r2SCAN predicts that Cd$_3$Sr$_2$O$_5$ [#65] has a density of 6.183 g/cm³, a mean distance to the nearest neighbour of 2.268 Å, a lattice constant a of 4.406 Å, a lattice constant b of 21.38 Å, a lattice constant c of 3.379 Å and a mean distance from the Cd site to its 4 nearest neighbours of 2.188 Å.
optPBE-vdW predicts that AlInBAs3 [#31] has a mean electron mass of 0.05 m_e.
r2SCAN gives PbRb$_2$BrI$_3$ [#71] a mean electron mass of 0.21 m_e.
TM predicts that A15 V3Ge [Pm-3n] (-1% uniaxial strain along [001]) has a volume of 13.2 Å³/atom. Experimentally, unstrained V3Ge (Pm-3n) has a volume of 13.65 Å³/atom (diffraction).
r2SCAN gives LaIrH6 [R-3m] (-1.2% biaxial strain in the (11-20) plane) an energy relative to the unstrained cell of 1.334 meV/atom and a mean in-plane stress, positive in tension of -1.928 GPa.
HISS+SOC predicts that B$_5$N$_2$PAs$_2$ [#8] has a calculated band gap of 1.79 eV.
r2SCAN+D3(BJ) gives Li2CuAsS4 [I-42m] a calculated smallest direct gap of 1.422 eV.
HSEsol gives RbCsGeBr$_4$ [#107] (under biaxial strain of +1% in the (110) plane) a calculated smallest direct gap of 1.680 eV.
PBEsol predicts that SnCdCs$_2$I$_6$ [#225] has a mean electron mass of 0.18 m_e.
rev-vdW-DF2 gives CuPt$_3$Mo$_4$ [#35] (remark: doubtful: it includes the strain energy of another functional's geometry) an energy of formation of -0.21 eV/atom.
HSE06 predicts that ordered MgS$_{0.5}$Te$_{0.5}$ [#160] (under biaxial strain of +3% in the (0001) plane) has a calculated smallest direct gap of 2.444 eV.
vdW-DF3-opt2 gives Al$_3$GaN$_3$P [#38] (under 1.5 GPa) a volume of 12.8 Å³/atom.
r2SCAN+D4 predicts that Ca$_2$BaNa$_3$P$_2$Sb [#38] (remark: doubtful) has a static permittivity of 22.7.
DD-r2SCANH predicts that ordered Mg$_{0.4}$Cd$_{0.2}$Zn$_{0.4}$O [#166] (ε_[1$\bar{1}$00] = +1.5%, uniaxial) has a calculated smallest direct gap of 3.967 eV.
r2SCAN predicts that Pt$_6$MoZn [#123] has a resistivity from phonons at 300 K (in the basal plane) of 25.08 μΩ cm, a resistivity from phonons at 300 K (along c) of 61.51 μΩ cm, an electron-phonon coupling constant λ of 0.307 and an electrons' mean free path at 300 K of 5.739 nm.
HSE06 gives AlRuBa$_2$O$_6$ [#225] (under +1.5% shear between [110] and [001]) (remark: not the ground state) a lowest optical phonon at the zone centre (negative if imaginary) of 138.2 cm⁻¹.
r2SCAN gives CsVS2 [C2/c] (on the lattice of CsVSe2) a mean distance to the nearest neighbour of 2.685 Å and a mean distance from the S site to its 2 nearest neighbours of 2.302 Å.
r2SCAN gives ordered Cs$_{0.5}$Rb$_{0.5}$YO$_2$ [#187] (same cell size and shape as CsRbLa$_2$O$_4$) a static permittivity of 43.9.
HSE06 predicts that InPt$_6$Si [#123] has a volume of 15.2 Å³/atom.
PBEsol+D3(BJ) gives NaRbS [#129] (ε_[001] = -1%, uniaxial) a volume of 25.4 Å³/atom. When unstrained NaRbS (P4/nmm) is measured, the volume is 27.78 Å³/atom (diffraction).
r2SCAN predicts that ZnLiAu$_4$Cd$_2$Ba$_2$ [#21] has a volume of 24.6 Å³/atom.
HSE06 gives NaHSe [#160] a calculated band gap of 3.53 eV.
LDA gives HgMg3TeSe3 [Amm2] a volume of 27.4 Å³/atom.
PET-OMAD-S (machine-learned potential) predicts that TiHf$_5$S$_6$ [#189] (under biaxial strain of -1% in the (0001) plane) (remark: without LO-TO splitting) has a top optical phonon of 371 cm-1.